First-principles data

orthorhombic Ca4Ag3Sn (Pmm2) was studied in r²SCAN, where its electrons per atom (filled shells, Ag 4d) equals 9.9, its band centre from the Fermi level (filled shells, Ag 4d) equals -5.02 eV, its electrons per atom (filled shells, Sn 5s) equals 1.7, its band centre from the Fermi level (filled shells, Sn 5s) equals -7.25 eV, its electrons per atom (filled shells, Sn 5p) equals 4.0 and its band centre from the Fermi level (filled shells, Sn 5p) equals -1.80 eV.
Within r²SCAN, rhombohedral Pd5Zn (R32) is found to have a nearest neighbours (Pd–Pd) of 2.73 Å and a nearest neighbours (Pd–Zn) of 2.74 Å.
cubic Ti6Ru7Al16 (Fm-3m) was studied in r²SCAN, where its bulk modulus equals 153 GPa.
In experiments on GeO2 (rutile, P42/mnm), the band gap is 4.68 eV (10 K, optical absorption). beta-quartz GeO2 was studied in HSE06, where its calculated least direct gap equals 5.35 eV and its calculated band gap with spin-orbit coupling equals 5.28 eV.
Within r²SCAN+rVV10 shifted to the HSE06 gap, TeS7Br2 (Pnma) is found to have an onset of direct absorption at 1 per μm of 2.94 eV, a calculated onset above band gap of 0.01 eV, an onset of direct absorption at 10 per μm of 3.16 eV, a direct absorption at 589 nm of 0.00 per μm and an efficiency of an ideal solar cell 0.5 μm thick by direct absorption of 5.2 %.
Within r²SCAN+U, Ba2Cu2CmNbO8 (P4/mmm) is found to have an electrons per atom (filled shells, Cm 5f) of 7.1, a band centre from the valence band top (filled shells, Cm 5f) of -1.27 eV, an electrons per atom (filled shells, Nb 4d) of 2.6, a band centre from the valence band top (filled shells, Nb 4d) of -4.93 eV, an electrons per atom (filled shells, O 2p) of 5.1 and a band centre from the valence band top (filled shells, O 2p) of -3.16 eV.
Within r²SCAN+rVV10, rhombohedral ordered CdTe0.5S0.5 (R3m) is found to have a field gradient Vzz (Te) of 10.8 ×10²¹ V/m², a field gradient's asymmetry (Te) of 0.00, a field gradient Vzz (S) of -2.12 ×10²¹ V/m², a field gradient's asymmetry (S) of 0.00, a quadrupole coupling size (S) of 3.55 MHz and a highest NQR line (S) of 1.78 MHz.
Within r²SCAN, tetragonal CoIr4Ga5 (P4/mmm) is found to have a shear modulus of 83.4 GPa, a Young's modulus of 223 GPa, a Poisson ratio of 0.34, a density of 14.5 g/cm³, a hydrostatic bulk modulus of 230 GPa and a universal anisotropy index of 0.10.